Simulation summary

compound; space group; functional; remark; mean atomic volume [A^3/atom]; measured
ordered SnS1.25Se0.75; R3m; GGA-PBEsol; -; 24.4; -
YAlO3; Pnma; MACE-MPA-0 (machine-learned potential); -; 10.5; YAlO3 (P63/mmc): volume = 12.34 Å³/atom (diffraction)
Be6Te5S; Cm; PET-MAD-S 1.6 (machine-learned potential); -; 21.1; -
H4FeMnO4; P2/m; rVV10; not the ground state; 8.8; -